MgSb2 [I4/mcm]; PBE; density of states within about 0.2 eV of the Fermi level 0.437 states/eV per atom
TiCuAl [I4mm]; PBEsol; density of states within about 0.2 eV of the Fermi level 0.749 states/eV per atom; mean Fermi velocity 2.956 10⁵ m/s; shear modulus (Hill average) 68.04 GPa; Young's modulus (Hill average) 174.3 GPa; Poisson's ratio (Hill average) 0.281; longitudinal speed of sound in a polycrystal 6.411 km/s
AlCu2Mo [F-43m]; PBEsol; density of states within about 0.2 eV of the Fermi level 0.969 states/eV per atom; mean Fermi velocity 2.370 10⁵ m/s; spin polarisation near the Fermi level 12.70 %; shear modulus (Hill average) 37.42 GPa; Young's modulus (Hill average) 104.2 GPa; elastic constant C11 178.4 GPa
Cu3Au-type Cu3Pt, pressurized to 3 GPa; PBEsol (remark: doubtful); density of states within about 0.2 eV of the Fermi level 0.475 states/eV per atom; mean Fermi velocity 5.087 10⁵ m/s
GeS [P-6m2]; LDA; density of states within about 0.2 eV of the Fermi level 0.306 states/eV per atom; mean Fermi velocity 7.340 10⁵ m/s
TaZr2C3 [P-3m1]; r²SCAN; density of states within about 0.2 eV of the Fermi level 0.233 states/eV per atom; Drude plasma energy (mean over directions) 5.205 eV; Drude plasma energy (in the basal plane) 5.211 eV; Drude plasma energy (along c) 5.192 eV; resistivity times mean free path, ρλ (mean over directions) 13.55 10⁻¹⁶ Ω m²; resistivity times mean free path, ρλ (in the basal plane) 13.48 10⁻¹⁶ Ω m²
TiN, biaxial ε∥ = +1%, (110) plane; PBEsol; density of states within about 0.2 eV of the Fermi level 0.412 states/eV per atom; mean Fermi velocity 7.160 10⁵ m/s; Drude plasma energy (mean over directions) 7.817 eV; resistivity times mean free path, ρλ (mean over directions) 6.023 10⁻¹⁶ Ω m²; energy relative to the unstrained cell 3.452 meV/atom; mean in-plane stress, positive in tension 5.976 GPa; vs experiment: unstrained TiN (Fm-3m): plasma energy = 7 eV
Al2CuRu [P4/mmm]; revPBE; density of states within about 0.2 eV of the Fermi level 0.302 states/eV per atom; mean Fermi velocity 6.497 10⁵ m/s
IrRu [P-6m2]; LDA; density of states within about 0.2 eV of the Fermi level 0.882 states/eV per atom; mean Fermi velocity 5.448 10⁵ m/s
ordered Hf0.5Ti0.5N [P4/nmm]; PBEsol; density of states within about 0.2 eV of the Fermi level 0.381 states/eV per atom; shear modulus (Hill average) 175.7 GPa; Young's modulus (Hill average) 434.8 GPa; elastic constant C11 512.2 GPa; elastic constant C12 231.1 GPa; elastic constant C13 105.8 GPa
L12 Al3Sc [Pm-3m]; WC; density of states within about 0.2 eV of the Fermi level 0.315 states/eV per atom; mean Fermi velocity 7.539 10⁵ m/s
Ti2CGe MAX phase [P63/mmc], +1.5% uniaxial strain along [0001]; LDA (remark: doubtful); density of states within about 0.2 eV of the Fermi level 0.379 states/eV per atom
AlCuHf2 [P4/mmm]; PBEsol; density of states within about 0.2 eV of the Fermi level 0.617 states/eV per atom; mean Fermi velocity 3.907 10⁵ m/s; shear modulus (Hill average) 56.27 GPa; Young's modulus (Hill average) 147.0 GPa; elastic constant C11 179.1 GPa; elastic constant C12 90.73 GPa
Nb2CN [P4/mmm]; PBEsol; density of states within about 0.2 eV of the Fermi level 0.415 states/eV per atom; mean Fermi velocity 8.342 10⁵ m/s; Drude plasma energy (mean over directions) 8.492 eV; Drude plasma energy (in the basal plane) 8.493 eV; Drude plasma energy (along c) 8.491 eV; resistivity times mean free path, ρλ (mean over directions) 5.760 10⁻¹⁶ Ω m²
rock-salt NbC [Fm-3m]; r²SCAN; density of states within about 0.2 eV of the Fermi level 0.354 states/eV per atom; mean Fermi velocity 8.443 10⁵ m/s; Drude plasma energy (mean over directions) 7.666 eV; resistivity times mean free path, ρλ (mean over directions) 7.159 10⁻¹⁶ Ω m²
hcp Zn [P63/mmc], +4.5% biaxial strain in the (11-20) plane; PBEsol; density of states within about 0.2 eV of the Fermi level 0.236 states/eV per atom; mean Fermi velocity 12.93 10⁵ m/s; Drude plasma energy (mean over directions) 9.049 eV; resistivity times mean free path, ρλ (mean over directions) 8.899 10⁻¹⁶ Ω m²; mean in-plane stress, positive in tension 6.636 GPa; vs experiment: unstrained Zn (P63/mmc): plasma energy = 10 eV
Al, pressurized to 5 GPa; PBE+D4; density of states within about 0.2 eV of the Fermi level 0.368 states/eV per atom; mean Fermi velocity 14.69 10⁵ m/s; Drude plasma energy (mean over directions) 12.38 eV; resistivity times mean free path, ρλ (mean over directions) 5.054 10⁻¹⁶ Ω m²; vs experiment: Al (Fm-3m) at ambient pressure: plasma energy = 14.98 eV, product of resistivity and mean free path = 7.6 10⁻¹⁶ Ω m² (single crystal, by Fuchs' model, residual resistivity against thickness)
Ir2N [Fm-3m]; PBE; density of states within about 0.2 eV of the Fermi level 0.635 states/eV per atom; mean Fermi velocity 5.573 10⁵ m/s
L12 Ag3Mg, biaxial ε∥ = -1.6%, (001) plane; r²SCAN; density of states within about 0.2 eV of the Fermi level 0.263 states/eV per atom; mean Fermi velocity 12.93 10⁵ m/s; Drude plasma energy (mean over directions) 8.986 eV; Drude plasma energy (in the basal plane) 8.919 eV; Drude plasma energy (along c) 9.120 eV; resistivity times mean free path, ρλ (mean over directions) 8.536 10⁻¹⁶ Ω m²
face-centered cubic Hf; PBEsol; density of states within about 0.2 eV of the Fermi level 1.426 states/eV per atom; mean Fermi velocity 4.779 10⁵ m/s; Drude plasma energy (mean over directions) 6.603 eV; resistivity times mean free path, ρλ (mean over directions) 5.892 10⁻¹⁶ Ω m²
CuRu2 [P-3m1]; PW91; density of states within about 0.2 eV of the Fermi level 1.168 states/eV per atom; mean Fermi velocity 3.899 10⁵ m/s
Al2RuTa [I-4m2]; r²SCAN+SOC; density of states within about 0.2 eV of the Fermi level 0.424 states/eV per atom; mean Fermi velocity 4.656 10⁵ m/s
Rh2LaSi2 [I4/mmm], keeping the LaCu2Si2 lattice; r²SCAN; density of states within about 0.2 eV of the Fermi level 0.555 states/eV per atom; Drude plasma energy (mean over directions) 4.076 eV; Drude plasma energy (in the basal plane) 3.690 eV; Drude plasma energy (along c) 4.753 eV; resistivity times mean free path, ρλ (mean over directions) 13.60 10⁻¹⁶ Ω m²; resistivity times mean free path, ρλ (in the basal plane) 14.82 10⁻¹⁶ Ω m²
Co2IrMo [P4/mmm]; PBE; density of states within about 0.2 eV of the Fermi level 0.872 states/eV per atom; mean Fermi velocity 2.856 10⁵ m/s; spin polarisation near the Fermi level 7.41 %; largest spin moment on one atom 0.496 μB
InZr [P4/nmm], keeping the ZrAg lattice; rVV10; density of states within about 0.2 eV of the Fermi level 1.282 states/eV per atom; mean Fermi velocity 2.828 10⁵ m/s
Ti3Ru2 [I4/mmm]; r²SCAN; density of states within about 0.2 eV of the Fermi level 0.460 states/eV per atom; shear modulus (Hill average) 103.2 GPa; Young's modulus (Hill average) 263.2 GPa; elastic constant C11 398.3 GPa; elastic constant C12 92.38 GPa; elastic constant C13 112.0 GPa
bcc Na, biaxial ε∥ = +1%, (110) plane; vdW-DF2; density of states within about 0.2 eV of the Fermi level 0.424 states/eV per atom; mean Fermi velocity 11.50 10⁵ m/s; Drude plasma energy (mean over directions) 6.248 eV; resistivity times mean free path, ρλ (mean over directions) 13.86 10⁻¹⁶ Ω m²; energy relative to the unstrained cell 0.179 meV/atom; mean in-plane stress, positive in tension 0.115 GPa; vs experiment: unstrained Na (Im-3m): plasma energy = 5.91 eV (from optical plasma edge, core polarisation neglected)
AsAlNSb [R3m], keeping the InAlNSb lattice; PBE; density of states within about 0.2 eV of the Fermi level 0.443 states/eV per atom
AlPt [I41/amd], keeping the PtCu lattice; PBEsol; density of states within about 0.2 eV of the Fermi level 0.237 states/eV per atom; mean Fermi velocity 8.818 10⁵ m/s; Drude plasma energy (mean over directions) 6.278 eV; Drude plasma energy (in the basal plane) 6.587 eV; Drude plasma energy (along c) 5.609 eV; resistivity times mean free path, ρλ (mean over directions) 12.10 10⁻¹⁶ Ω m²
Nb2CSn MAX phase; r²SCAN; density of states within about 0.2 eV of the Fermi level 0.402 states/eV per atom
MoW2 [P-3m1]; PBEsol; density of states within about 0.2 eV of the Fermi level 0.499 states/eV per atom; mean Fermi velocity 7.943 10⁵ m/s; Drude plasma energy (mean over directions) 7.987 eV; Drude plasma energy (in the basal plane) 7.926 eV; Drude plasma energy (along c) 8.110 eV; resistivity times mean free path, ρλ (mean over directions) 7.272 10⁻¹⁶ Ω m²
MoTi [Pm-3m], keeping the TiRu lattice; LDA; density of states within about 0.2 eV of the Fermi level 1.387 states/eV per atom; mean Fermi velocity 4.893 10⁵ m/s; Drude plasma energy (mean over directions) 9.589 eV; resistivity times mean free path, ρλ (mean over directions) 3.463 10⁻¹⁶ Ω m²